First-principles data

beryllium and hafnium co-doped AlN, hexagonal BN-like polymorph with planarity enforced, 4.17% and 4.17% of cation sites respectively, σ = 0, single SQS configuration, Al44Be2Hf2N48; r²SCAN+rVV10 (remark: not checked against measurements); lattice constant a 3.294 angstrom; unit-cell dimension along the c axis 4.178 angstrom
magnesium- and silicon-codoped wurtzite AlN, with 8.33% and 8.33% of cation sites occupied, respectively, σ = 0, single SQS configuration, Al40Mg4Si4N48; LDA (remark: not checked against measurements); lattice constant a 3.094 angstrom; unit-cell dimension along the c axis 4.953 angstrom
cation–anion codoped Pca2₁ ZrO2 (Nb on 6.25% of cation sites, N on 3.12% of anion sites), σ = 0, single SQS configuration, Zr30Nb2O62N2; LDA (remark: not checked against measurements); lattice constant a 5.210 angstrom; b 5.005 angstrom; unit-cell dimension along the c axis 5.028 angstrom
polar orthorhombic Hf0.5Zr0.5O2 (space group 29) with cation-site Ba at 3.12% and compensating O vacancies on 1.56% of the O sublattice, (001) epitaxial film, -2% biaxial strain, alloy modeled by one Zr16Hf15BaO63 SQS; r²SCAN+rVV10 (remark: not checked against measurements); lattice constant a 5.167 angstrom; b 4.942 angstrom; unit-cell dimension along the c axis 5.158 angstrom
polar orthorhombic (Pca21) ZrO2 with Se on 1.56% of the anion sites, stress-free, Zr32O63Se cell; HSE06 (remark: not checked against measurements); lattice constant a 5.291 angstrom; b 5.083 angstrom; unit-cell dimension along the c axis 5.096 angstrom
layered hexagonal AlN (layers constrained to be planar) with 16.7% of the cations replaced by In atoms that fill adjacent basal planes one after another, no external stress, supercell composition Al40In8N48; r²SCAN+rVV10 (remark: not checked against measurements); lattice constant a 3.373 angstrom; unit-cell dimension along the c axis 4.322 angstrom
B-substituted wurtzite Al0.75Sc0.25N (2.08% cation-site substitution), σ = 0, single SQS configuration, Al35Sc12BN48; r²SCAN (remark: not checked against measurements); lattice constant a 3.214 angstrom; unit-cell dimension along the c axis 4.988 angstrom
rock-salt Al0.75Sc0.25N with 6.25% of the cations replaced by Zn and 2.08% of the N atoms removed for charge neutrality, σ = 0, single SQS configuration, Al33Sc12Zn3N47; PBEsol (remark: not checked against measurements); lattice constant a 4.189 angstrom
LaPdCd in P-62m, #189; r²SCAN; a 7.765 angstrom; length of lattice vector c 4.123 angstrom
wurtzite Zn0.67Mg0.33O with S on 4.17% of the anion sites, stress-free, one quasi-random Zn32Mg16O46S2 cell; PBEsol (remark: not checked against measurements); lattice constant a 3.267 angstrom; unit-cell dimension along the c axis 5.214 angstrom
layered hexagonal AlN doped with 16.7 cat% Yb, held flat, σ = 0, single SQS configuration, Al40Yb8N48; PBEsol (remark: not checked against measurements); lattice constant a 3.398 angstrom; unit-cell dimension along the c axis 4.321 angstrom
layer-doped Pca21 ZrO2 (Y cation fraction 6.25%, adjacent cation planes parallel to the ab plane filled in succession, charge compensated by vacancies on 1.56% of the O sublattice), no external stress, supercell composition Zr30Y2O63; r²SCAN+rVV10; lattice constant a 5.262 angstrom; b 5.084 angstrom; unit-cell dimension along the c axis 5.118 angstrom
In-substituted wurtzite Ga0.75Sc0.25N (16.7% cation-site substitution), σ = 0, single SQS configuration, Ga28Sc12In8N48; LDA (remark: not checked against measurements); lattice constant a 3.293 angstrom; unit-cell dimension along the c axis 5.244 angstrom
anatase TiO2:Sc,Ta (4 Sc and 4 Ta at Ti sites, 8-formula-unit cell), lowest-energy configuration found, relaxed to zero stress, space group P2/c, parent anatase axes with a ≤ b; LDA (remark: not checked against measurements); a 3.890 angstrom; lattice constant b 3.890 angstrom; length of lattice vector c 10.143 angstrom; volume per f.u. 38.37 Å³; largest departure of a unit-cell angle from 90° 0.5 deg
Li2CuP in P6_3/mmc, #194; r²SCAN; a 3.996 angstrom; length of lattice vector c 7.734 angstrom; vs experimental value: a = 4.048, c = 7.709 Å (150 K, diffraction)
6H-CaAlSi; r²SCAN; a 4.191 angstrom; length of lattice vector c 26.330 angstrom
polar orthorhombic Hf0.5Zr0.5O2 (space group Pca2_1) with 6.25% of the cations replaced by Sc and 6.25% by Ta, σ = 0, single SQS configuration, Hf14Zr14Sc2Ta2O64; PBEsol (remark: not checked against measurements); lattice constant a 5.232 angstrom; b 5.020 angstrom; unit-cell dimension along the c axis 5.046 angstrom
lithium- and vanadium-codoped wurtzite AlN, with 4.17% and 4.17% of cation sites occupied, respectively, σ = 0, single SQS configuration, Al44Li2V2N48; r²SCAN (remark: not checked against measurements); lattice constant a 3.118 angstrom; unit-cell dimension along the c axis 4.976 angstrom
calcium- and zirconium-codoped wurtzite GaN, with 4.17% and 4.17% of cation sites occupied, respectively, σ = 0, single SQS configuration, Ga44Ca2Zr2N48; PBEsol (remark: not checked against measurements); lattice constant a 3.225 angstrom; unit-cell dimension along the c axis 5.213 angstrom
NaCl-type Al0.67Sc0.33N with 4.17% Zn and 4.17% Ti substitution on the cation sublattice, σ = 0, single SQS configuration, Al28Sc16Ti2Zn2N48; r²SCAN (remark: not checked against measurements); lattice constant a 4.238 angstrom
BaHg2Tl2 in P4_2/mnm, #136; r²SCAN; a 10.865 angstrom; length of lattice vector c 5.164 angstrom; vs experimental value: a = 10.593, c = 5.159 Å (293 K, diffraction)
rutile TiO2 with 1 In for Ti and 1 interstitial Li in 8 formula units, lowest arrangement found, stress-free, space group P1, the ideal rutile cell's axes a ≤ b; r²SCAN+rVV10 (remark: not checked against measurements); a 4.623 angstrom; lattice constant b 4.762 angstrom; length of lattice vector c 2.973 angstrom; volume per f.u. 32.71 Å³; largest departure of a unit-cell angle from 90° 1.4 deg
gallium-doped TiO2 in the rutile phase (3 Ga replacing Ti, 1 Ga interstitial, 16-f.u. cell), lowest in energy of the arrangements tried, relaxed to σ_ij = 0, P1 space group, indexed on the ideal rutile cell with a ≤ b; LDA (remark: not checked against measurements; the rutile cell can't hold a distortion that may lower it); a 4.560 angstrom; lattice constant b 4.656 angstrom; length of lattice vector c 2.915 angstrom; volume per f.u. 30.95 Å³; largest departure of a unit-cell angle from 90° 0.7 deg
polar orthorhombic HfO2 (space group 29) with cation-site Y at 6.25% and compensating O vacancies on 1.56% of the O sublattice, (001) epitaxial film, +2% biaxial strain, alloy modeled by one Hf30Y2O63 SQS; PBEsol (remark: not checked against measurements); lattice constant a 5.346 angstrom; b 5.134 angstrom; unit-cell dimension along the c axis 5.011 angstrom
180° domain boundary on (10-10) in wurtzite Ga0.500Sc0.500N, zigzag IDB*, single disorder realization, 216 sites; r²SCAN+rVV10; single-domain lattice constant a 3.391 angstrom; single-domain lattice parameter c 5.057 angstrom
wurtzite AlN with Zn on 8.33% of the cation sites and Ge on 8.33% of the cation sites, stress-free, one quasi-random Al40Zn4Ge4N48 cell; HSE06 (remark: not checked against measurements); lattice constant a 3.119 angstrom; unit-cell dimension along the c axis 5.011 angstrom
polar orthorhombic Hf0.5Zr0.5O2 (space group 29) with cation-site Mg at 6.25% and compensating O vacancies on 3.12% of the O sublattice, (001) epitaxial film, 0% biaxial strain, alloy modeled by one Hf15Zr15Mg2O62 SQS; r²SCAN (remark: not checked against measurements); lattice constant a 5.236 angstrom; b 5.056 angstrom; unit-cell dimension along the c axis 5.091 angstrom
polar orthorhombic ZrO2 (space group 29) with cation-site Ga at 6.25% and compensating O vacancies on 1.56% of the O sublattice, σ = 0, single SQS configuration, Zr30Ga2O63; PBEsol (remark: not checked against measurements); lattice constant a 5.247 angstrom; b 5.041 angstrom; unit-cell dimension along the c axis 5.067 angstrom
wurtzite AlN with Li on 2.08% of the cation sites and Ti on 4.17% of the cation sites, stress-free, one quasi-random Al45Ti2LiN48 cell; HSE06 (remark: not checked against measurements); lattice constant a 3.118 angstrom; unit-cell dimension along the c axis 4.966 angstrom
layered hexagonal (held flat) Al0.67Sc0.33N with Y on 8.33% of the cation sites, clamped to the wurtzite phase's (0001) plane at +3% biaxial strain, one quasi-random Al28Sc16Y4N48 cell; r²SCAN+rVV10 (remark: not checked against measurements); lattice constant a 3.426 angstrom; unit-cell dimension along the c axis 4.442 angstrom
zinc blende Al0.67Sc0.33N with Y on 2.08% of the cation sites, stress-free, one quasi-random Al31Sc16YN48 cell; r²SCAN (remark: not checked against measurements); lattice constant a 4.556 angstrom
hafnium-doped rocksalt AlN, dopant site fraction 18.8%, compensating cation-vacancy site fraction 6.25%, σ = 0, single SQS configuration, Al36Hf9N48; r²SCAN (remark: not checked against measurements); lattice constant a 4.180 angstrom